[LDA] 4H-ZnS (P63mc), +1% biaxial strain in the (0001) plane: mean electron effective mass = 0.17 electron masses [experiment: unstrained ZnS (F-43m): electron mass 0.2 m_e (infrared cyclotron resonance in pulsed fields)]
[PBE] CoBr₂, sheet, lattice fixed to that of CoCl₂: density of states within about 0.2 eV of the Fermi level = 1.641 states/eV per atom, spin polarisation near the Fermi level = -93.79 %, largest spin moment on one atom = 2.437 μB
[WC] MnFeAlAs (P21), -1% uniaxial strain along [100]: net magnetic moment = 0.8 μB per atom
[PBEsol] orthorhombic HfNb₂TiO₈ (Cmm2), biaxially strained by +3% in the (010) plane: net magnetic moment = 0.2 μB per atom
[r2SCAN+rVV10] CuAu-ordered AgInSe2 (P-4m2), +3% biaxial strain in the (110) plane (remark: doubtful: so small a gap may close between the k-points): computed band gap = 0.1 eV [experiment: unstrained AgInSe2 (I-42d): band gap 1.24 eV (single crystal, 80 K, optical absorption edge)]
[SCAN] Pb4SSe3 (Pmmm) (remark: doubtful): mean electron effective mass = 0.16 electron masses
[PBEsol] Sr6SnGeO2 (Imm2): volume = 26 Å³ per atom
[PBE+D4] cubic Al₃BAs₄ (P4̄3m): shear modulus (Hill average) = 50.85 GPa, Young's modulus (Hill average) = 126.2 GPa, elastic constant C11 = 129.7 GPa, elastic constant C12 = 57.21 GPa, elastic constant C44 = 63.79 GPa
[PBEsol] orthorhombic AgCuS (Cmcm): lattice constant a = 3.899 Å, lattice constant b = 6.716 Å, lattice constant c = 8.051 Å, density = 6.411 g/cm³, mean distance to the nearest neighbour = 2.298 Å, shortest distance from Ag to its first shell of neighbours = 2.416 Å [experiment: a = 4.06, b = 6.66, c = 7.99 Å (diffraction, on the paper's own axes), density 6.26 g/cm³ (stromeyerite, from X-ray cell)]
[GFN1-xTB (tight binding)] trigonal ordered Si₀.₅Ge₀.₅ (P3m1): bulk modulus = 76 GPa
[PBE] PbCdS2 (Cm), -2.25% uniaxial strain along [001]: volume = 24 Å³ per atom
[TPSS] orthorhombic CoPtPAs (Pmm2), lattice fixed to that of CoNiPAs: density of states within about 0.2 eV of the Fermi level = 0.487 states/eV per atom